{"compound": "Ca2HfSnO6", "space_group": "C2/m", "method": "LDA", "cell volume per atom [A^3/atom]": 12.3}
{"compound": "TiCoAl", "space_group": "I4mm", "system": "[001] axis strained uniaxially by -1.5%", "method": "AM05", "cell volume per atom [A^3/atom]": 13.2}
{"compound": "In5Ga2P3As4", "space_group": "R3m", "method": "HSE06", "cell volume per atom [A^3/atom]": 25.7}
{"compound": "ZrScInAl", "space_group": "I4/mmm", "method": "HSE06", "cell volume per atom [A^3/atom]": 20.6}
{"compound": "LaIn2Al", "space_group": "P4/mmm", "method": "HSE12s", "cell volume per atom [A^3/atom]": 25.4}
{"compound": "BiSbSe2Te", "space_group": "Cm", "method": "PET-OMAD-S+D3(BJ) (machine-learned potential)", "cell volume per atom [A^3/atom]": 27.3}
{"compound": "InAl5N6", "space_group": "P31m", "method": "PET-OMAD-S (machine-learned potential)", "cell volume per atom [A^3/atom]": 11.2}
{"compound": "PH4Br", "space_group": "P4/nmm", "method": "LDA", "cell volume per atom [A^3/atom]": 11.5}
{"compound": "ordered Ga0.25Al0.75As0.5P0.25Sb0.25", "space_group": "Pm", "method": "PET-OMat-S (machine-learned potential)", "cell volume per atom [A^3/atom]": 24.5}
{"compound": "Cu3AsSe4", "space_group": "P-43m", "system": "under 1 GPa pressure", "method": "vdW-DF3-opt2", "cell volume per atom [A^3/atom]": 21.3}
{"compound": "Si4C3Ge", "space_group": "P-43m", "system": "(001)-plane biaxial strain: -3%", "method": "LDA", "cell volume per atom [A^3/atom]": 11.8}
{"compound": "SrMgAu2Sn2", "space_group": "P-3m1", "method": "HSEsol+SOC", "cell volume per atom [A^3/atom]": 23.2}
{"compound": "Ni2Ga2Al", "space_group": "P-3m1", "method": "PET-OMAD-S (machine-learned potential)", "cell volume per atom [A^3/atom]": 13.4}
{"compound": "ordered Ga0.5Al0.5N", "space_group": "P-4m2", "system": "(001)-plane biaxial strain: +1.6%", "method": "HSE06", "cell volume per atom [A^3/atom]": 11.0}
{"compound": "Y6Co4NiPd", "space_group": "I4/mmm", "system": "[100] axis strained uniaxially by +1.2%", "method": "PET-OMat-S (machine-learned potential)", "cell volume per atom [A^3/atom]": 19.5}
{"compound": "PdIn2", "space_group": "I4/mcm", "method": "TM", "cell volume per atom [A^3/atom]": 20.0}
{"compound": "tetragonal barium dioxide", "space_group": "I4/mmm", "system": "(110)-plane biaxial strain: -3%", "method": "PBEsol", "cell volume per atom [A^3/atom]": 15.4, "lab value": "unstrained BaO2 (I4/mmm): volume = 16.33 Å³/atom (diffraction)"}
{"compound": "HfPt2S5Se", "space_group": "P3m1", "method": "HSE06+D3(BJ)", "cell volume per atom [A^3/atom]": 18.8}
{"compound": "Ti3GaC", "space_group": "Pm-3m", "method": "HSE06", "cell volume per atom [A^3/atom]": 14.1}
{"compound": "IrRh3P4S4", "space_group": "R3", "method": "MACE-MPA-0 (machine-learned potential)", "cell volume per atom [A^3/atom]": 15.7}
{"compound": "Zr2PdAl3", "space_group": "R-3m", "method": "HSE12s", "cell volume per atom [A^3/atom]": 17.3}
{"compound": "Au2InSn2Sb", "space_group": "P-4m2", "method": "r²SCAN+SOC", "cell volume per atom [A^3/atom]": 25.1}
{"compound": "TlGaSSe", "space_group": "C2/m", "system": "[100] axis strained uniaxially by -3%", "method": "rVV10", "cell volume per atom [A^3/atom]": 26.2}
{"compound": "Ba2PdAuP2", "space_group": "P-6m2", "system": "under 4 GPa pressure", "method": "PBEsol", "cell volume per atom [A^3/atom]": 23.0}